Compound  Space group  Case  Method  Elastic Debye temperature [K]  experiment
Ga3PSb2  Imm2  -  DFT-PBEsol  296.5  -
trigonal TaMoC2  P-3m1, trigonal  -  DFT-PBEsol  630.2  -
L12 TiAl3  Pm-3m, cubic  -  PET-OMAD-S (machine-learned potential)  546.7  TiAl3 (I4/mmm): Debye temperature = 681 K (single crystal, 295 K, from elastic constants, ultrasonic velocities)
cubic ordered Na0.75Li0.25I  Pm-3m, cubic  -  DFT-PBEsol  169.0  -
trigonal HfNbC2  P-3m1, trigonal  -  DFT-PBEsol  563.0  -
TaWAl6  Cmmm  -  DFT-PBEsol  491.4  -
wurtzite CdTe  -  -  Stillinger-Weber (force field)  165.8  CdTe (F-43m): Debye temperature = 160 K (calorimetric, limit T to 0 K)
rhombohedral ZrMoSi2  R-3m, rhombohedral  constrained to the ZrTaSi2 lattice  DFT-r2SCAN  377.8  -
cubic CoCuIn2  Fm-3m, cubic  -  DFT-PBEsol  267.8  -
trigonal InAuCuSb  P3m1, trigonal  -  DFT-PBEsol  221.6  -
tetragonal TiAgCuRu  P4mm, tetragonal  -  DFT-PBEsol  357.5  -
tetragonal TaVW2  P4/mmm, tetragonal  -  DFT-r2SCAN  278.4  -
SnSiO4  I41md  -  PET-OMAD-S (machine-learned potential)  630.1  -
trigonal NbTa2  P-3m1, trigonal  -  DFT-PBEsol  268.0  -
trigonal Pd2CuIn  P3m1, trigonal  -  DFT-PBEsol  262.8  -
Mg2ZnO3  I4/mmm  -  DFT-PBEsol  733.7  -